Computed values

trigonal Nb2Ru3Mo4 (space group No. 164)
functional: MACE-MPA-0 (machine-learned potential)
remark: without LO-TO splitting
highest Γ-point phonon frequency: 201 1/cm

orthorhombic Ni2Se3 (space group No. 63), fixed Pd2Se3 cell
functional: r2SCAN+rVV10
strong-absorption onset (α = 10 μm⁻¹): 0.970 eV
spectral reflectance at 589 nm: 42.70 %
refractive index at a wavelength of 589 nm: 3.458
k at 589 nm: 2.066
refractive index at a wavelength of 193 nm: 1.462
k at 193 nm: 1.193

trigonal Hf3PtS6Se2 (space group No. 156)
functional: r2SCAN+rVV10
effective mass of electrons: 0.56 m₀

rhombohedral Zr4C2SO (space group No. 166)
functional: SevenNet-l3i5 (machine-learned potential)
atomic volume: 14 Å3/atom

monoclinic InGa4P2N2Sb (space group No. 8), at a pressure of 7.5 GPa
functional: mBEEF
DOS near EF (about ±0.2 eV): 0.101 states/eV per atom

tetragonal ZrTiNbSb (space group No. 139)
functional: hybrid DFT (HSE06)
DOS near EF (about ±0.2 eV): 0.472 states/eV per atom

orthorhombic Ca2CoCuN2 (space group No. 47)
functional: PET-OMat-S (machine-learned potential)
bulk elastic modulus: 100 GPa

rhombohedral ordered Ba3Mo0.5W0.5O6 (space group No. 148), -2% equibiaxial strain in (10-10)
functional: DFT (PBEsol)
atomic volume: 18 Å3/atom

Y3Rh2Pt (space group P4/mmm)
functional: PET-OMAD-S (machine-learned potential)
C44: 38.69 GPa
VRH Poisson's ratio: 0.361
longitudinal sound speed in the polycrystalline material: 4.092 km s⁻¹
polycrystalline shear wave velocity: 1.909 km s⁻¹
θD from elastic constants: 236.9 K

monoclinic Pt3Ni5Ge3Si5 (space group No. 8), at a pressure of 9 GPa
functional: HISS
computed electronic band gap: 0.0 eV

Cu2O (space group Imma), +1% biaxial strain in the (010) plane
functional: DFT (PBEsol)
atomic volume: 13 Å3/atom
observed: unstrained Cu2O (Pn-3m): volume 12.96 Å³/atom (diffraction)

CdSn2S3 (space group I4/mmm)
functional: hybrid DFT (HSE06)
computed electronic band gap: 0.0 eV